First-principles data

At the HSE06 level, the (100) surface of BaMgBiH [P4/nmm] (4.7 Å film) shows an ionization potential of 3.35 eV.
At the r2SCAN level, the BaSiTe3 (100) surface [P-1] (22.6 Å film) shows a CBM depth below vacuum of 3.42 eV.
At the HISS level, a neutral vacant titanium site (13-fold site) in hafnium titanium nitride HfTi3N [Pmn2_1] (30-atom cell) shows an average DOS within approximately ±0.4 eV of the Fermi level of 0.469 states/eV per atom.
Measurements on undoped CdS (P63mc) find a band gap of 2.42 eV. According to HSE06, a neutral H interstitial in CdS [R3m] (24-atom cell) (remark: doubtful: the moment doesn't fit the electron count, so bands are partly filled on this k-mesh) has a calculated widest gap in the density of states around E_F of 1.675 eV, a calculated E_gap (HOMO-LUMO) of 0.000 eV, a total spin moment per cell of 0.750 μB and a highest spin moment of any atom of 0.168 μB.